PBE0@PBE predicts that rhombohedral GeZnO2 (R-3m) has a calculated bandgap of 2.08 eV.
Stillinger-Weber (force field) predicts that monoclinic ZnCd5SSe5 (Pm) (+2.4% uniaxial strain along [010]) has an E_strain of 3.923 meV per atom and a uniaxial stress (+ tensile, − compressive) of 1.988 GPa.
MACE-MPA-0 (machine-learned potential) predicts that Cr3ReSi4 (R3) (remark: without LO-TO splitting) has a maximum zone-center phonon frequency (no LO-TO splitting) of 428 cm^-1.
mBJ gives rhombohedral Al2Ga2InN5 (R3m) (+3% uniaxial strain along [1-100]) a calculated minimum direct band gap of 1.831 eV.
PBEsol gives tetragonal Al2CuZr (P4/nmm) (remark: without LO-TO splitting) a maximum zone-center phonon frequency (no LO-TO splitting) of 333 cm^-1.
r2SCAN gives Bh PtCo (P-6m2) (remark: doubtful: it includes the strain energy of another functional's geometry) an enthalpy of formation of -0.06 eV atom⁻¹. Measurements on PtCo (P4/mmm) find a formation enthalpy of -25 kJ/mol, or -0.13 eV/atom (thermochemical compilation).
GFN1-xTB (tight binding) gives columbite TiO2 (-3% uniaxial strain along [010], other dimensions held) (remark: doubtful) an electron effective mass m* of 3.28 m0. When unstrained TiO2 (anatase, I41/amd) is measured, the electron mass is 1 m_e (single crystal).
PBEsol gives rhombohedral Mo2Si5C7 (R3m) a volume per atom of 11.0 Å3/atom.
revTPSS predicts that tetragonal ZrHfCa2O6 (P4/mmm) (remark: doubtful) has an orientationally averaged effective hole mass (harmonic average) of 1.255 m0.
r2SCAN gives D022 Al3Nb (+1.5% shear strain between [110] and [001]) a density of electronic states g(E) within roughly 0.2 eV on either side of the Fermi level of 0.114 states/eV per atom, an E_strain of 1.280 meV per atom and a σ_shear of 1.737 GPa.
r2SCAN+rVV10 gives orthorhombic PbSiCSn (Pmm2) (-2% uniaxial strain along [010]) a calculated bandgap of 0.00 eV.
PBEsol predicts that monoclinic SnSi3CGe3 (Cm) (+1.5% biaxial strain in the (010) plane) has a longest Si bond length in the first coordination shell of 2.628 Å and an out-of-plane strain ε⊥ for the (010) orientation of -1.217 %.
PBEsol+D3(BJ) gives NaLaSn2O6 (Fm-3m) (remark: doubtful: it includes the strain energy of another functional's geometry) an enthalpy of formation of -2.16 eV atom⁻¹.
PBEsol gives trigonal AlScN2 (P3m1) (-1.2% uniaxial strain along [11-20]) an average strain perpendicular to the loading direction of 0.456 %.
PET-OMAD-S (machine-learned potential) predicts that hexagonal RuScP (P-62m) has a volume per atom of 14.5 Å3/atom.
GFN1-xTB (tight binding) gives B3P2As (Imm2) a calculated bandgap of 1.77 eV.
r2SCAN+rVV10 gives PbSi3C2Ge2 (R3m) (remark: doubtful: it includes the strain energy of another functional's geometry) an enthalpy of formation of 0.22 eV atom⁻¹.
PBE+D3(BJ) predicts that monoclinic Ga4S3Se3 (P2/m) (on the lattice of Al4S3Se3) (remark: doubtful) has a density of electronic states g(E) within roughly 0.2 eV on either side of the Fermi level of 0.177 states/eV per atom.
rVV10 predicts that hexagonal Mo3WTe8 (P-6m2) (+2% uniaxial strain along [1-100]) has an average strain perpendicular to the loading direction of -0.449 %.
PBEsol predicts that monoclinic LuGa3O6 (Cm) has a volume per atom of 11.6 Å3/atom.
PBE gives monoclinic Pd3Pt2Mn5 (P2/m) an enthalpy of formation of -0.26 eV atom⁻¹.
r2SCAN gives an isolated sheet of Sn2S3Se (remark: doubtful) an EA of 5.11 eV.
LDA predicts that tetragonal TaSbO5 (I4mm) (at 5 GPa) has a calculated minimum direct band gap of 2.051 eV.
r2SCAN predicts that trigonal GeSi3O8 (P3) (-1.5% biaxial strain in the (0001) plane) has an a-axis length of 4.989 Å, a c of 8.758 Å, a density of 2.505 g/cm3, an average nearest-neighbor distance ⟨dNN⟩ of 1.618 Å, a shortest O–X distance (X in the first shell) of 1.602 Å and a longest O bond length in the first coordination shell of 1.732 Å.